formula & symmetry & system & functional & remark & result & lab value \\
\hline
CrB-type YGe(010) surface & - & 10.8 Å film & PBEsol & - & density of states N(E) averaged over approximately E_F ± 0.2 eV 0.532 states/eV per atom & - \\
Zr3Cl4F2 & - & nanosheet & PBEsol & - & computed VBM–CBM gap 1.13 eV & - \\
Pd2SeO & Fmmm & - & MACE-MPA-0 (machine-learned potential) & - & isotropic aggregate V_S 1.562 km/s; Debye temperature from elastic constants 205.8 K & - \\
Al3InAsSb3(11-20) surface & R3m & 8.7 Å film & HSEsol & - & computed minimum direct band gap 0.995 eV & - \\
Li2GaAlO4(010) surface & C2/m & 5.7 Å film & revPBE+D3(BJ) & - & CBM depth below vacuum 3.09 eV & - \\
beta-Ge3N4(0001) surface & - & 4.6 Å film & PBE0@PBE & - & computed minimum direct band gap 2.355 eV & - \\
SrAlGe(11-20) surface & P-6m2 & 10.7 Å film & PBEsol+SOC & - & density of states N(E) averaged over approximately E_F ± 0.2 eV 0.437 states/eV per atom & - \\
InSc2N3(010) surface & Immm & 9.1 Å film & PBEsol & - & surface energy γ 1.11 J m-2 & - \\
GaAl3N4(11-20) surface & P3m1 & 7.9 Å film & PBEsol & - & ionization energy 5.72 eV & - \\
Heusler Co2MnGa & Fm-3m & neutral Mn-on-Co antisite, 32-atom cell, from the pure elements & PBEsol & doubtful & defect formation enthalpy ΔH_f 0.11 eV & - \\
ZrTi2N3 & I4/mmm & Hf substituting for Ti, 1 in 10 & r2SCAN & - & density of states N(E) averaged over approximately E_F ± 0.4 eV 0.391 states/eV per atom & - \\
PdCoSi4 & P4/mmm & - & PBEsol & - & lattice parameter a 3.790 Å; cell parameter along the c axis 5.836 Å & - \\
LiGeNO & Pca21 & - & PBE & - & computed VBM–CBM gap 3.52 eV & - \\
NaNO2(100) surface & Imm2 & 5.3 Å film & PBEsol & - & ionization energy 5.31 eV & - \\
Hf2ZrS3Se3 & - & neutral S-on-Se antisite (next to 1 Hf and 2 Zr) in a sheet, 27-atom cell & LDA & - & computed largest E_g near the Fermi energy 0.631 eV; computed occupied-unoccupied gap 0.631 eV & - \\
Mo2S3Te & P3m1 & neutral S vacancy (V_S) (site 3 of 3), 24-atom cell & r2SCAN+D3(BJ) & - & average displacement of first-nearest-neighbor atoms away from the defect site -0.030 Å; max. displacement of host atoms 0.039 Å & - \\
AlSb & - & (110) film, about 8 Å thick, with As for the outermost Sb & PBEsol+D3(BJ) & - & computed VBM–CBM gap 0.00 eV & - \\
Al3As2Sb & P3m1 & Be substituting for Al (next to 4 As), 16.7% Be & LAK & - & computed occupied-unoccupied gap 0.000 eV & - \\
CsFe2As2 & I4/mmm & - & PBEsol & - & lattice parameter a 3.709 Å; cell parameter along the c axis 15.17 Å & a = 3.894 Å (single crystal, single-crystal diffraction) \\
TaW2Mo2N5 & P-6m2 & - & PBE & - & density of states N(E) averaged over approximately E_F ± 0.4 eV 0.501 states/eV per atom & - \\
CrPS4 & - & nanosheet & PBEsol & - & E_form -0.45 eV/atom & - \\
Cd3HgSeTe3 & Cm & - & SCAN & - & computed VBM–CBM gap 0.19 eV & - \\
GeSi2N4 & Pm & Ga at the Ge position (Ga_Ge) (site 1 of 2), 1 in 4 & LDA & doubtful: it includes the strain energy of another functional's geometry & ΔE_sub 1.23 eV & - \\
TaFeSb & I-4m2 & neutral Sb vacancy (V_Sb), under -0.5% of biaxial strain in the (001) plane (on the ordered crystal's own axes), 24-atom cell, from the pure elements & TPSS & doubtful: it includes the strain energy of another functional's geometry & defect formation enthalpy ΔH_f 6.00 eV & - \\